Calculated properties

Calculations on rhombohedral Tl3SbS3 in R3m with DD-r²SCANH with spin-orbit coupling yield a smallest vertical gap relative to the band gap Eg, both from DD-r2SCANH of 0.24 eV.
With r²SCAN, Reuss's bound at 300 K, we obtain for hexagonal LiEuSn in P-6m2 a bulk modulus in the Reuss approximation at T = 300 K from the r2SCAN meta-GGA of 32.2 GPa.
Calculations on monoclinic MgZn2Te3 in Cc with HSE yield a computed Eg (direct) of 2.59 eV and a computed band gap with SOC of 2.29 eV.
With GGA-PBEsol, we obtain for the (20-1) surface of monoclinic Mg3ZnGa3 in C2/m an E_surf of 0.77 J m⁻².
Calculations on orthorhombic BaCuCl3 in Cmcm with r²SCAN+rVV10 yield a net spin moment of 0.00 μ_B/atom.
With AMSET (on r²SCAN's bands), we obtain for orthorhombic CaGa2S4 in Cccm a μe in the photodiode of 41.9 cm2/V·s and a mobility μp of holes in the photodiode material of 18.5 cm2/V·s.
Calculations on the (221) surface of orthorhombic La3SnS6 in Cmc2_1 with r²SCAN+rVV10 yield an E_surf of 0.60 J m⁻².
With r²SCAN+rVV10, we obtain for LiGaPo2 in I-42d a net spin moment of 0.00 μ_B/atom.
Calculations on orthorhombic Bi2O2(BO3) in Cmc2_1 with r²SCAN yield a net spin moment of 0.00 μ_B/atom.
With r²SCAN+rVV10 with independent particles and HSE06's gap, we obtain for tetragonal MnInAlS4 in I-4 an Abbe no. of 16.5, a high-frequency dielectric constant ε∞ in the independent-particle approximation of 5.15 and an absorption coefficient at 589 nm of 0.00 per μm.
With HSE, we obtain for monoclinic Sr2ZnO3 in C2/c a phonon thermal conductivity in the direction of highest conductivity at 300 K from HSE06 Boltzmann transport calculations of 2.15 W m-1 K-1.
With G0W0 from PBEsol, we obtain for HfNiAu in I4mm (start: PBEsol) a τe at 2 eV (G₀W₀, PBEsol starting point) of 10.1 fs, an electron λ_inel (2 eV, G₀W₀ on PBEsol) of 3.2 nm, a PBEsol+G0W0 quasiparticle lifetime of holes 2 eV below the Fermi level of 4.8 fs, a hole λ_inel (2 eV, G₀W₀ on PBEsol) of 0.7 nm and an electron λ_inel (5 eV, G₀W₀ on PBEsol) of 0.6 nm.
Calculations on monoclinic BaBi2 in P2_1/m with r²SCAN+rVV10 yield a signed spin polarisation of the current (majority +, minority −) of 0.00 %, a root-mean-square band velocity at EF of 4.90 10⁵ m/s, a lowest Drude plasma frequency in any crystal direction of 0.85 eV, a resistivity scaling figure of merit ρ0 × λ of 125.9 10⁻¹⁶ Ω m², a resistivity–mean free path product along the most favorable axis of 79.9 10⁻¹⁶ Ω m² and a ρ0λ along the worst transport axis of 274.3 10⁻¹⁶ Ω m².
Calculations on hexagonal Li2O2 in P63/mmc with HSE yield a computed electronic band gap of 4.44 eV. Experimentally, Li2O2 (P63/mmc) has an optical gap of 3.0 eV (powder, 295 K, UV/Vis diffuse reflectance).
With r²SCAN+U, we obtain for orthorhombic RbTlTe in Pnma a modulus of rigidity of 5 GPa and an elastic modulus (E) of 13 GPa.
With r²SCANh, we obtain for monoclinic Bi4Ti3O12 a net spin moment of 0.00 μ_B/atom.
Calculations on Sc7Au2Se2 in Imm2 with r²SCAN yield a modulus of rigidity of 40 GPa and an elastic modulus (E) of 104 GPa.
Calculations on Sr3FeWO7 in I4mm (gap: own, wavelength: 264, period: 106, width: 32, height: 160) with Meep, on r²SCAN+U yield a wire-grid polarisation extinction ratio for 264 nm light of 16.1 dB and a TM transmittance of the wire-grid polarizer at 264 nm of 58 %.
With r²SCAN, we obtain for hexagonal LaSiO3F in P-62c a largest principal value of the r2SCAN BTE lattice thermal conductivity tensor at 300 K of 2.06 W m-1 K-1.
With r²SCAN, from the Fermi surface, we obtain for cubic ordered ScIn0.5Al0.5 in Fm-3m a directionally averaged Drude plasma energy of 3.24 eV.
Calculations on monoclinic InSbS4 in P2/m with vdW-DF3-opt2 yield a formation energy per atom of -0.30 eV per atom.
Calculations on MgNbN2 in R-3m with r²SCAN yield a bulk elastic modulus of 227 GPa.
Calculations on the (10-1) surface of P2H in C2/m with r²SCAN+rVV10 yield an E_surf of 0.16 J m⁻².
Calculations on the (331) surface of double perovskite Cs2AgAsCl6 in Fm-3m with r²SCAN+rVV10 (remark: perhaps lowered by a distortion) yield an E_surf of 0.31 J m⁻².
With r²SCAN, we obtain for the (110) surface of L12 ScAl3 a work function Φ of 4.00 eV.
With at 0 K, r²SCAN, we obtain for monoclinic NaLiZn3O4 in Cm a largest linear electro-optic coefficient at constant strain of 3.78 pm/V, a n³r^S/ε in the optimum orientation (ε ∥ applied field) of 1.61 pm/V and a largest product of refractive index cubed and clamped Pockels coefficient of 27.3 pm/V.
With r²SCAN, we obtain for orthorhombic V4SiC2 in Cmcm a formation energy per atom of -0.61 eV per atom.
With r²SCAN+U, we obtain for Ruddlesden-Popper Sr3Fe2O6 a Λ50 (r2SCAN+U phonon BTE, 300 K) of 23.1 nm and a four-phonon contribution to the total scattering rate of heat-carrying phonons at 300 K (BTE, r2SCAN+U) of 9.6 %.
Calculations on orthorhombic YNi5Ge3 in Pnma with r²SCAN yield a crystal density of 8.10 g cm⁻³, an energy relative to competing phases of -14 meV/atom, an E_coh of 4.86 eV per atom and a Fermi-level density of states of 0.45 per eV per atom.
Calculations on alpha-Pt2Si with GGA-PBEsol yield a pressure coefficient of the highest zone-center phonon frequency of 3.50 cm⁻¹ per GPa, a Grüneisen parameter γ of the highest Γ-point mode of 2.35, a pressure-induced shift rate of the highest-frequency Raman peak of 1.52 cm⁻¹ per GPa, a min. mode Gruneisen parameter at Γ (wavenumbers over 50 cm⁻¹) of 1.92, a bulk modulus B under hydrostatic conditions of 228 GPa and a maximum zone-center phonon frequency without the nonanalytic correction of 341 cm-1.
Calculations on tetragonal NaDyO2 in I4_1/amd with r²SCAN (remark: 4f moments left out) yield a net spin moment of 0.00 μ_B/atom.
Calculations on hexagonal CdBr2 in P6_3mc with HSE06+D3 yield a computed electronic band gap of 4.08 eV. As measured, CdBr2 (R-3m) has an optical gap of 4.96 eV (lowest exciton absorption band).